Calculated properties

compound	space group	case	theory	remark	result	measured
CuGaSe2	P4/mmm	-	DFT (PBEsol)	-	unit-cell edge length a 3.703 Å; cell length c 5.167 Å; calculated density 6.824 g/cm³; mean nearest-neighbor separation 2.584 Å; d_min(Cu–first shell) 2.584 Å; longest Cu bond length in the first coordination shell 2.619 Å	CuGaSe2 (chalcopyrite, I-42d): density = 5.56 g/cm³
PbS2Zn	R-3m	-	SevenNet-l3i5 (machine-learned potential)	-	elastic modulus C11 65.33 GPa; elastic modulus C12 80.09 GPa; elastic modulus C13 48.88 GPa; elastic modulus C33 116.6 GPa; elastic modulus C44 15.99 GPa	-
C2Cs2Pd	P-3m1	pressure: 0.5 GPa	DFT (PBE)	without LO-TO splitting	highest phonon wavenumber at q = 0 (without LO–TO splitting) 1822 cm^-1	C2Cs2Pd (P-3m1) at ambient pressure: highest zone-centre phonon = 1841 cm⁻¹ (powder, Raman)
AlTa	P4/mmm	uniaxially strained by +2% along [001], zero transverse strain	DFT (PBEsol)	-	wavenumber of the lowest-lying optical phonon at the Brillouin zone centre (negative if imaginary) 204.9 cm^-1	-
As2CuNiSr	I-4m2	+1.5% uniaxial deformation along [100]	DFT (PBEsol)	-	calculated band gap Eg 0.00 eV	-
CoLi6Sb2	P-62m	-	DFT-LDA	-	spin polarization P close to the Fermi level -48.12 %; maximum local spin moment 1.200 μ_B	-
SeTeTi	R3m	-	DFT (PBEsol)	doubtful: it includes the strain energy of another functional's geometry	E_form -0.81 eV/atom	-
AlCuRu	Imma	-	DFT (PBEsol)	-	D(E) averaged from about 0.2 eV below to about 0.2 eV above EF 0.667 states/eV per atom	-